Simulation summary

Q: What does MS-B86bl give for a two-dimensional (2D) nanosheet of Ge2Si3C5 (space group Imm2) (1 layer thick)?
A: The calculated band gap E_g is 0.00 eV.

Task: estimate the PBEsol+DMFT result for the (110) surface of Pt2NiAg (space group P4/mmm) (7.7 Å slab).
Answer: calculated band gap E_g 0.00 eV

Q: What does LDA+SOC give for the (110) surface of MnCo4Pd (space group P2/m) (4.4 Å slab)?
A: The calculated band gap E_g is 0.00 eV.

Q: What does B1WC give for Cd4Al3GaAs4S4 (space group R3m)?
A: The calculated band gap E_g is 1.90 eV.

Task: estimate the HSE06 result for the (100) surface of ScNiSn (space group Pnma) (6.6 Å slab).
Answer: calculated band gap E_g 0.00 eV

Task: estimate the HSE06 result for Pt2Ni3Al5 (space group P4/mmm).
Answer: calculated band gap E_g 0.00 eV

Task: estimate the HSEsol result for the (11-20) surface of Rb2NaIrCl6 (space group P-3m1) (7.0 Å film).
Answer: calculated band gap E_g 3.74 eV

Q: What does HSE12 give for V3S4 (space group P6_3/m)?
A: The calculated band gap E_g is 0.00 eV.

Task: estimate the HSE06 result for the (10-11) surface of MgZn2N2 (space group P-3m1) (5.1 Å film).
Answer: calculated band gap E_g 1.15 eV

Task: estimate the HSEsol result for the (101) surface of Ra2TeF2 (space group I4/mmm) (8.5 Å slab).
Answer: calculated band gap E_g 2.06 eV

Task: estimate the HSE06 result for YMnAl3 (space group Pm-3m).
Answer: calculated band gap E_g 0.00 eV

Task: estimate the HISS result for the (100) surface of TaAlB (space group Cmcm) (9.9 Å slab).
Answer: calculated band gap E_g 0.00 eV

Q: What does HSE06+D3(BJ) give for a two-dimensional (2D) nanosheet of TiSnSe4 (space group C2/m) (1 layer thick)?
A: The calculated band gap E_g is 0.00 eV.

Q: What does r2SCAN+rVV10 give for the (001) surface of K2NiF4 (space group I4/mmm) (13.0 Å slab) (remark: not the ground state)?
A: The calculated band gap E_g is 2.53 eV.

Task: estimate the r²SCAN result for a film, in (100) orientation, of ZrAu2 (approximately 7 Å thick, with Cu on the outermost Au sites).
Answer: calculated band gap E_g 0.00 eV

Task: estimate the HSEsol result for HfZrTi2As2 (space group Cmcm).
Answer: calculated band gap E_g 0.00 eV

Q: What does HSE06 give for the (001) surface of SnZnO2 (space group P-1) (13.3 Å slab)?
A: The calculated band gap E_g is 2.38 eV.

Task: estimate the EV93 result for WMoC2 (space group Imm2).
Answer: calculated band gap E_g 0.00 eV
Experiment gives WMoC2 (hexagonal, P-6m2) a band gap of 0 eV (a metal, no gap).

Q: What does HSE06 give for the (010) surface of VNbO4 (space group Pbcn) (17.2 Å film) (remark: doubtful: the cells may differ in a second way, such as a distortion that only some of them made, so their differences needn't come from the stated change)?
A: The calculated band gap E_g is 1.60 eV.

Q: What does WC give for K2TlInAu4I8 (space group P222)?
A: The calculated band gap E_g is 1.44 eV.

Q: What does r²SCAN give for the (110) surface of LaSc2Ni (space group P4/mmm) (11.4 Å slab)?
A: The calculated band gap E_g is 0.00 eV.

Q: What does r2SCAN+SOC give for a two-dimensional (2D) nanosheet of WSnS2Se2 (space group Cm) (3 layers thick)?
A: The calculated band gap E_g is 0.00 eV.

Task: estimate the HSE06 result for the (110) surface of Hf4NiGe4 (space group C2/m) (10.4 Å film).
Answer: calculated band gap E_g 0.00 eV

Q: What does PBEsol+D3(BJ) give for SiGeS4 (space group P2_1)?
A: The calculated band gap E_g is 2.45 eV.

Q: What does HSE06 give for the (110) surface of Ba2FeBiO6 (space group Fm-3m) (5.8 Å slab) (remark: not the ground state)?
A: The calculated band gap E_g is 2.27 eV.

Q: What does HSEsol give for GaAl2As3 (space group P63mc)?
A: The calculated band gap E_g is 1.81 eV.

Task: estimate the HSE06 result for the (110) surface of Fe4Ge (space group I4/m) (13.1 Å slab).
Answer: calculated band gap E_g 0.00 eV

Task: estimate the HSE06 result for a film, in (100) orientation, of Ta4Ga2C (~7 Å thick, indexed on the ordered crystal's axes, outermost Ta replaced by Nb).
Answer: calculated band gap E_g 0.00 eV

Q: What does HSE12 give for the (010) surface of Ge3Si (space group Pmc21) (13.7 Å film, hydrogen-capped)?
A: The calculated band gap E_g is 1.51 eV.

Q: What does HSE06 give for the (110) surface of NiPS (space group P2_1/c) (7.7 Å slab)?
A: The calculated band gap E_g is 0.00 eV.

Task: estimate the HSE06 result for SrZnO2 (space group Cmcm).
Answer: calculated band gap E_g 3.77 eV
Experimentally, SrZnO2 (Pnma) has a band gap of 3.95 eV (nanostructure, optical absorption edge).

Q: What does HSE06 give for Au6In5Bi (space group R32)?
A: The calculated band gap E_g is 0.00 eV.